| formula | space group | case | functional | remark | calculated band gap [eV] | observed |
|---|---|---|---|---|---|---|
| Ni3Zn | P4/mmm, No. 123 | - | r²SCAN | - | 0.00 | - |
| CaRu2Zn2B | P4/mmm, No. 123 | - | HISS | - | 0.00 | - |
| AlB2P3 | P3m1 | at 4 GPa | SOGGA | - | 0.00 | - |
| wurtzite GaN | P63mc | +4.5% shear strain between [0001] and [1-100] | PBEsol | - | 1.77 | unstrained GaN (hexagonal, P63mc): band gap = 3.45 eV |
| V6InSb | Pm-3, No. 200 | - | LDA | - | 0.00 | - |
| SrMgPO4F | C2/c, No. 15 | cell parameters taken from CaMgPO4F | PBEsol0 | - | 8.69 | - |
| NaAgF2 | P2_1/m, No. 11 | +2% [100] uniaxial strain | r²SCAN | - | 1.39 | - |
| Mo2Cr3Fe | R-3m, No. 166 | at 12 GPa | MS-B86bl | - | 0.00 | - |
| Cs2TlVSe4 | I-42m | at 1 GPa | HSE06 | - | 2.40 | - |
| RbNbF3 | Pm-3m, No. 221 | - | r2SCAN+D3(BJ) | doubtful: the cells may be in different spin or electronic states, so their differences needn't come from the stated change | 0.00 | - |
| 3R-InSe | - | biaxial ε∥ = +2.4%, (0001) plane | HSE06+D3(BJ) | - | 0.66 | unstrained InSe (R3m): band gap = 1.35 eV (at an unstated temperature, from exciton peaks in transmission) |
| BeCd3S2Te2 | Fmm2, No. 42 | - | HSE06 | - | 1.61 | - |
| TiGeSi | C2/c | - | HSE06 | - | 0.00 | - |
| coesite (SiO2) | C2/c | +1.2% biaxial strain in the (100) plane | DD-r2SCANH | - | 10.17 | unstrained SiO2 (quartz, P3121): band gap = 9.0 eV (approximate) |
| Cs2HgSiSe4 | I-4 | - | r²SCAN | - | 1.90 | - |
| LaY2O4I | P4/mmm, No. 123 | - | HSE06 | - | 3.39 | - |
| NaCuZnSnSe4 | I-4, No. 82 | - | PBEsol | - | 0.15 | - |
| Sr2NF | Fd-3m, No. 227 | - | PBEsol | - | 1.44 | - |
| Ba2AgCuTe2F2 | P-4m2 | at 2 GPa | HSE06 | - | 2.34 | - |
| TiSi4TaC6 | P3m1, No. 156 | +2.4% biaxial (10-10) strain at constant perpendicular cell length | HSE06 | - | 0.00 | - |
| NaCaCdBi | F-43m, No. 216 | - | HSE06 | - | 0.27 | - |
| Ni3Ge | P6_3/mmc, No. 194 | +2.4% [1-100] uniaxial strain | HSE06 | - | 0.00 | - |
| Li2RbPSe4 | I-42m, No. 121 | - | TPSSh | - | 2.40 | - |
| α-PbO2-type MgF2 | - | - | r2SCAN+D4 | - | 8.32 | MgF2 (P42/mnm): band gap = 12.0 eV |
| CsNO2 | Imm2 | - | HSE06 | - | 4.44 | - |
| LaYTl2TeS3 | Pm | - | HSE06 | - | 2.07 | - |
| YScAl2N4 | C2/m | - | N12-SX | - | 1.91 | - |
| In2AlN3 | P-3m1, No. 164 | biaxial ε∥ = -2.4%, (0001) plane | HSE06 | - | 2.44 | - |
| CaInF6 | Fm-3m, No. 225 | - | LDA | - | 0.00 | - |
| YNiAuZn | R3m | - | LDA | - | 0.00 | - |
| Pd4AgAl5 | P4/mmm | - | HSE03 | - | 0.00 | - |
| BaSi6N8O | Imm2 | - | B3LYP | - | 6.06 | - |